Experimentally, CaH2 (Pnma) has a volume of 12.23 Å³/atom (293 K, diffraction). With r2SCAN, we obtain for cotunnite-type calcium hydride a volume of 11.8 Å³ per atom.

With LDA, we obtain for BiSb3Se4Te2 (R3m) a calculated smallest direct gap of 0.351 eV.

With HSE06, we obtain for AsGaNa (C2/m) (at 6 GPa) (remark: without LO-TO splitting) a highest zone-center phonon of 292 cm⁻¹.

With PBEsol, we obtain for Hg$_2$Mg$_4$SeTe$_5$ (P3m1) (+1.6% uniaxial strain along [11-20], other dimensions held) (remark: without LO-TO splitting) a highest zone-center phonon of 288 cm⁻¹.

Calculations on Co$_5$Li (P4/mmm) with PET-OMat-S (machine-learned potential) (remark: without LO-TO splitting) yield a highest zone-center phonon of 388 cm⁻¹.

Calculations on WRu2Zn (P4/mmm) with WC yield a density of states within about 0.2 eV of the Fermi level of 0.534 states/eV per atom and a mean Fermi velocity of 3.803 10⁵ m/s.

With PBEsol, we obtain for MnSnF6 (Fm-3m) (remark: not the ground state) an electron effective mass of 0.54 electron masses.

With HSE06, we obtain for yttrium(III) selenide (Y$_2$Se$_3$) (R$\bar{3}$c) a volume of 28.8 Å³ per atom.

Calculations on Sc2AlN3 (P21/m) with PET-OMAD-S (machine-learned potential) yield a volume of 10.2 Å³ per atom.

With HSE06, we obtain for CaIrRuSi2 (I-4m2) an elastic constant C33 of 195.8 GPa, an elastic constant C44 of 72.48 GPa, a Poisson's ratio (Hill average) of 0.233, a longitudinal speed of sound in a polycrystal of 5.780 km/s, a transverse speed of sound in a polycrystal of 3.411 km/s and an elastic Debye temperature of 440.6 K.

Calculations on Al4SnO8 (C2/m) with r2SCAN yield a static dielectric constant of 8.2.

With r2SCAN+D3(BJ), we obtain for ordered Sn$_{0.5}$Si$_{0.125}$Ge$_{0.375}$ (P3m1) a volume of 28.0 Å³ per atom.

Calculations on tantalum diboride (TaB$_2$) (Pmmn) with HSE06 yield a density of states within about 0.2 eV of the Fermi level of 0.349 states/eV per atom.

Calculations on AlAs$_3$Ga$_3$N (Pm) with HSE06 yield a formation energy of -0.39 eV per atom.

Calculations on Ca$_3$F$_2$Ge (Cmcm) with r2SCAN yield a static dielectric constant of 22.6.

Calculations on Sc2PdAu (P4/mmm) with HSE06 yield a lowest optical phonon at the zone centre (negative if imaginary) of 73.52 cm⁻¹.

Calculations on AlCo$_3$ (Fm$\bar{3}$m) with HSE06 (remark: doubtful: the run may have ended in a false, metastable or unconverged electronic or spin state) yield a lowest optical phonon at the zone centre (negative if imaginary) of -390.8 cm⁻¹.

With AM05, we obtain for MgNiO$_2$ (I4$_1$/amd) (remark: not the ground state) a density of states within about 0.2 eV of the Fermi level of 0.435 states/eV per atom, a spin polarisation near the Fermi level of 8.70 % and a largest spin moment on one atom of 0.923 μB.

Calculations on Ba2GaO3Cl (P4/nmm) with PBEsol yield a hole mass (harmonic mean over directions) of 1.712 m_e, a shear modulus (Hill average) of 37.11 GPa, a Young's modulus (Hill average) of 94.52 GPa, an elastic constant C11 of 125.8 GPa and an elastic constant C12 of 82.67 GPa.

With TM, we obtain for GeSi$_2$Zr$_2$ (C2/c) a density of states within about 0.2 eV of the Fermi level of 0.323 states/eV per atom.

Calculations on PtSrTe (I4$_1$md) with PET-OMat-S (machine-learned potential) yield a bulk modulus of 60 GPa.

With PET-OMat-S (machine-learned potential), we obtain for LiNiScSi (F$\bar{4}$3m) (+2.4% biaxial strain in the (001) plane) an energy relative to the unstrained cell of 9.797 meV/atom and a mean in-plane stress, positive in tension of 4.752 GPa.

Calculations on BaPtTe (I4$_1$md) with PBEsol yield a bulk modulus of 69 GPa.

Calculations on ordered InSe$_{0.5}$S$_{2.5}$ (P1) with optB86b-vdW (remark: doubtful: it includes the strain energy of another functional's geometry) yield a formation energy of -0.36 eV per atom.

With PBEsol, we obtain for Hg$_4$MgSTe$_4$ (Imm2) (-1% uniaxial strain along [001]) a calculated band gap of 0.00 eV.

With HSE06+D3(BJ), we obtain for Ti4SnGeAs2Te4 (I-42m) (at 3 GPa) a calculated band gap of 0.00 eV.

With r2SCAN+D3(BJ)-ATM, we obtain for ordered Zn$_{0.25}$Cd$_{0.75}$S (P6$_3$mc) a volume of 23.5 Å³ per atom.

With PBEsol, we obtain for AuCa$_2$Pd (Fm$\bar{3}$m) a lowest optical phonon at the zone centre (negative if imaginary) of 56.38 cm⁻¹.

Calculations on C$_2$NTi$_3$ (I4/mmm) (on the lattice of Zr3C2N) with SCAN yield a density of states within about 0.2 eV of the Fermi level of 0.348 states/eV per atom.

With HSE06, we obtain for Zn₂SnHgTe₄ (C2/m, no. 12) a volume of 26.5 Å³ per atom.

Calculations on AgAlHg$_2$S$_2$Se$_2$ (Cm) with PBEsol yield a shear modulus (Hill average) of 13.30 GPa, a Young's modulus (Hill average) of 36.39 GPa, a Poisson's ratio (Hill average) of 0.368, a longitudinal speed of sound in a polycrystal of 3.149 km/s, a transverse speed of sound in a polycrystal of 1.439 km/s and an elastic Debye temperature of 166.3 K.

Calculations on AsB$_5$N$_2$P$_2$ (R3m) with HSEsol yield a calculated smallest direct gap of 1.353 eV and a hole mass (harmonic mean over directions) of 0.313 m_e.